Calculations on monoclinic K$_2$AlInO$_4$ (P2/m, no. 10) (at the lattice parameters of K$_2$ScInO$_4$) with PBEsol yield a calculated min. direct gap of 2.500 eV.

Calculations on monoclinic Li$_2$PtO$_3$ (C2/m, no. 12) (ε_[100] = +0.75%, uniaxial) with HSE06 yield a calculated band gap E$_g$ of 3.73 eV. In experiments on unstrained Li2PtO3 (C2/m), the band gap is 2.3 eV (UV-visible reflectance).

Calculations on orthorhombic ZnHgS$_2$ (Pmn2$_1$, no. 31) (under biaxial strain of -0.75% in the (001) plane) with Stillinger-Weber (force field) yield a lowest optical-branch frequency at the BZ center (negative for an imaginary mode) of 25.58 cm-1.

Calculations on trigonal CaLaCu$_2$As$_2$ (P$\bar{3}$m1, no. 164) (at the lattice parameters of CaLaPd$_2$As$_2$) with SevenNet-0 (machine-learned potential) (remark: without LO-TO splitting) yield a maximum zone-center phonon frequency (no LO-TO splitting) of 139 cm-1.

Calculations on ordered Ba0.5Ca0.5InAlTe4 (P422) (ε_biax = -3% in the (001) plane, all other strains zero) with r2SCAN yield an ε$_s$ of 11.7.

With HISS, we obtain for cubic CdEr$_3$N (Pm$\bar{3}$m, no. 221) a net magnetization of 1.82 μ_B/atom.

Calculations on tetragonal ScRuPtSn (I$\bar{4}$m2, no. 119) with OFR2 yield a ΔH$_f$ of -0.71 eV per atom.

Calculations on tetragonal CuAg$_8$ (I4/mmm, no. 139) with r²SCAN+rVV10 yield a ΔH$_f$ of 0.04 eV per atom.

With PBEsol, we obtain for orthorhombic BaCa$_2$FeO$_5$ (Immm, no. 71) (remark: doubtful) a ΔH$_f$ of -2.49 eV per atom.

Calculations on rhombohedral TiNb$_5$N$_6$ (R32, no. 155) with SevenNet-l3i5 (machine-learned potential) yield a lowest optical-branch frequency at the BZ center (negative for an imaginary mode) of 169.9 cm-1.

Calculations on tetragonal Rb$_2$MnCl$_4$Br$_2$ (I4/mmm, no. 139) with BLYP yield a lowest optical-branch frequency at the BZ center (negative for an imaginary mode) of 31.59 cm-1.

With AM05, we obtain for Nb3Ru (Fm-3m) (at 15 GPa) a volume per atom of 15.4 Å³ per atom.

With PBEsol, we obtain for hexagonal MoRu$_2$Ni (P$\bar{6}$m2, no. 187) (at 6 gigapascals) a calculated band gap E$_g$ of 0.00 eV.

With TASK, we obtain for orthorhombic Hg$_2$SeTe (Pmn2$_1$, no. 31) (at the lattice parameters of Cd$_2$SeTe) a calculated band gap E$_g$ of 0.00 eV.

With SCAN, we obtain for tetragonal BaSi$_2$ (I4$_1$/amd, no. 141) (remark: doubtful: it includes the strain energy of another functional's geometry) a ΔH$_f$ of -0.33 eV per atom. In experiments on BaSi2 (Pnma), the formation enthalpy is -140 kJ/mol, or -0.484 eV/atom (powder, Knudsen effusion vapour pressures).

Calculations on rhombohedral MgZnS$_2$ (R3m, no. 160) with r2SCAN yield a ΔH$_f$ of -1.30 eV per atom.

Calculations on Y3Cd2Ag (P4/mmm) with HISS+SOC yield a density of states N(E) averaged over approximately E$_F$ ± 0.2 eV of 0.562 states/eV per atom.

With MS-B86bl, we obtain for FeTaTe3 (P21/m) a density of states N(E) averaged over approximately E$_F$ ± 0.4 eV of 0.546 states/eV per atom, a spin polarisation near the Fermi level of -22.91 % and a highest spin moment of any atom of 2.445 μB.

With HSE06, we obtain for tetragonal Cs$_2$TeCl$_4$Br$_2$ (I4/mmm, no. 139) a K$_0$ of 8 GPa.

Calculations on monoclinic CuCl$_3$ (C2/m, no. 12) with PBEsol+SOC yield a highest spin moment of any atom of 0.666 μB and a largest magnitude of the atomic orbital moment μ$_L$ of 0.052 μB.

With PBEsol, we obtain for trigonal Cd$_4$Zn$_2$SSe$_5$ (P3m1, no. 156) a lowest optical-branch frequency at the BZ center (negative for an imaginary mode) of 22.60 cm-1.

Calculations on cubic Ag$_3$Ga (Pm$\bar{3}$m, no. 221) with PBEsol (remark: without LO-TO splitting) yield a maximum zone-center phonon frequency (no LO-TO splitting) of 171 cm-1.

With r2SCAN, we obtain for monoclinic MnRh$_2$ (C2/m, no. 12) (remark: not the ground state) a density of states N(E) averaged over approximately E$_F$ ± 0.2 eV of 1.023 states/eV per atom, a spin polarisation near the Fermi level of 40.39 % and a highest spin moment of any atom of 3.870 μB.

With r²SCAN+SOC, we obtain for TaRu3Al2 (Cmmm) a volume per atom of 14.1 Å³ per atom.